Computed values

Cu2Zn3O5 (R3m) (on the lattice of Cd2Zn3O5) was studied in HSEsol, where its calculated band gap equals 0.00 eV.
Hf1 O6 Pb2 Ti1 (R3, #146) was studied in DFT-r2SCAN, where its electron effective mass equals 1.17 m_e.
Within RS-DDH, Ca2InSbO6 (C2/m) (+0.8% biaxial strain in the (100) plane) is found to have a calculated band gap of 4.59 eV. Experimentally, unstrained Ca2InSbO6 (P21/c) has a band gap of 4.5 eV (powder, diffuse reflectance).
In3AlAs2P2 (P3m1) was studied in TPSS (remark: doubtful: it includes the strain energy of another functional's geometry), where its formation energy equals -0.25 eV/atom.